crystal, space group, system, method, remark, result, lab value
Ga2Al2N3P, R3m, "neutral N-on-P antisite, 32-atom cell", HSE06 hybrid DFT, -, density of states within about 0.4 eV of the Fermi energy 0.025 states/eV per atom, -
In₄Sb₃Se, No. 121, "neutral indium-on-selenium antisite defect, periodic cell with 32 atoms", HSE06 hybrid DFT, -, density of states within about 0.4 eV of the Fermi energy 0.130 states/eV per atom, -
GeO₄Rh (100), No. 65, 12.6 Å thick, WC, -, E_vac − EF 6.61 eV, -
Hf3B2, P4/mbm, -, mBEEF, -, cell volume per atom 14.1 Å3/atom, -
intermetallic Pt₂PdNi₆, No. 136, -, PBEsol+DMFT, -, long-time d-shell moment in the paramagnet (maximum over sites) 0.363 μ_B; largest equal-time local magnetic moment of any d shell 1.055 μ_B; quasiparticle mass renormalization 2.047, -
scandium gallium nitride ScGaN₂, No. 12, "(010) face, 6.2 Å thick", r2SCAN meta-GGA, "doubtful: the cells may differ in a second way, such as a distortion that only some of them made, so their differences needn't come from the stated change", surface energy σ 2.21 J/m2, -
Cs2AuCuSe2, C2/m, -, DFT (PBEsol), -, G_VRH 6.02 GPa; VRH-averaged elastic modulus E 16.01 GPa; Hill-averaged Poisson ratio 0.330; longitudinal sound velocity vl (polycrystalline) 2.146 km s⁻¹; transverse wave speed cT in a polycrystalline solid 1.082 km s⁻¹, -
intermetallic Ba₂Ca₃Ag₂, No. 12, -, PET-MAD-S 1.6 (machine-learned potential), doubtful: it relaxed to a cell whose proportions differ from the given one's by over 8%, bulk modulus B 22 GPa, -
rubidium gold mercury sulfide RbAuHgS₂, No. 2, "arsenic substituting for sulfur, 1-in-12 replacement", HSE06 hybrid DFT, doubtful, net spin magnetic moment per cell 1 μ_B, -
NbSe5, -, "I substituting for Se (next to 1 Nb and 2 Se) in a sheet, 1 in 30", HSEsol, -, density of states within about 0.4 eV of the Fermi energy 0.139 states/eV per atom, -
intermetallic Fe₃Pt₂ (001), No. 139, 9.2 Å thick, TM, -, magnetic moment 2.01 μB/atom, -
manganese zinc carbide Mn₂ZnC, No. 166, "(112̄0) face, 8.4 Å thick", r2SCAN meta-GGA, -, magnetic moment 1.42 μB/atom, -
germanium diiodide (GeI₂), No. 166, "two-dimensional structure, 2 monolayers", HSE06 hybrid DFT, -, calculated bandgap 2.72 eV, bulk GeI2 (P-3m1): band gap = 2.59 eV (optical measurement)
Pb₃SSeTe, No. 12, -, r2SCAN meta-GGA, -, formation energy per atom -0.60 eV/atom, -
lead tin selenide Pb₅Sn₂Se₇, No. 12, "(001) face, 9.5 Å thick", HSE06 hybrid DFT, -, calculated bandgap 0.95 eV, -
scandium hafnium nitride Sc₅Hf₃N₈, No. 166, "phosphorus substituting for nitrogen (next to 3 Hf and 3 Sc), 1-in-16 replacement", r2SCAN meta-GGA, -, density of states within about 0.4 eV of the Fermi energy 0.193 states/eV per atom, -
Cd₂S₂Se₃Zn₃, No. 44, "gallium substituting for zinc (next to 2 S and 2 Se), 1-in-9 replacement", PET-OMat-S (machine-learned potential), -, substitution energy E_sub 0.87 eV, -
lead mercury zinc telluride PbHgZn₂Te₄, No. 25, "neutral interstitial tellurium, periodic cell with 32 atoms", DFT (PBEsol), -, calculated max. energy gap near EF 0.848 eV; calculated electronic gap between occupied and empty levels 0.848 eV, -
yttrium scandium arsenide YScAs, No. 129, -, DFT (PBEsol), without LO-TO splitting, highest phonon wavenumber at q = 0 (without LO–TO splitting) 282 cm-1, -
intermetallic CoNiCu₆, No. 160, -, DFT (PBEsol), -, magnetic moment 0.26 μB/atom, -
BiGaGe₃Te₆, No. 8, -, r²SCAN+rVV10, -, unit cell dimension a 7.184 Å; cell length b 4.148 Å; cell parameter along the c axis 21.28 Å, -
intermetallic Y₂CrCo₂Al, No. 12, -, r2SCAN meta-GGA, doubtful: it includes the strain energy of another functional's geometry, formation energy per atom -0.07 eV/atom, -
manganese carbide Mn₃C₂, No. 167, "(0001) face, 8.8 Å thick", r2SCAN meta-GGA, -, average nearest-neighbor distance ⟨dNN⟩ 1.917 Å; geometric slab thickness excluding atomic radii 8.324 Å; minimum interatomic distance 1.851 Å, -
intermetallic ZrTi₅NbBi, No. 38, -, PET-OMat-S (machine-learned potential), -, bulk modulus B 102 GPa, -
Hf2WTiC4, R3m, "(11-20) surface, 7.9 Å film", HSE12s, -, density of states within about 0.2 eV of the Fermi energy 0.215 states/eV per atom, -
tantalum niobium boride TaNb₃B₄, No. 221, -, DFT (PBEsol), -, formation energy per atom -0.65 eV/atom, -
intermetallic Nb₂CoAl₃, No. 194, -, WC, -, density of states within about 0.4 eV of the Fermi energy 0.693 states/eV per atom, -
LaSc3Al8, P3m1, "neutral La-on-Sc antisite (next to 12 Al, 3 La and 1 Sc), 36-atom cell", r2SCAN meta-GGA, -, density of states within about 0.4 eV of the Fermi energy 0.524 states/eV per atom, -
silver gold gallium fluoride Ag₂AuGaF₆, No. 12, "neutral oxygen interstitial, 30-atom cell, chemical potentials of the pure elements", r²SCAN+D3(BJ), -, E_f 1.73 eV, -
Cl₂H₃Rb₅ (010), No. 12, 8.7 Å thick, vdW-DF-cx, "doubtful: the pseudopotential, basis or grid may have caused an error", calculated bandgap 3.35 eV, -
Fr2KAlCl6, Fm-3m, "(110) surface, 11.2 Å film", DFT (PBEsol), -, calculated bandgap 4.00 eV, -
Ga₂S₂Te, No. 166, -, r²SCAN+D3(BJ), -, density of states within about 0.2 eV of the Fermi energy 0.216 states/eV per atom, -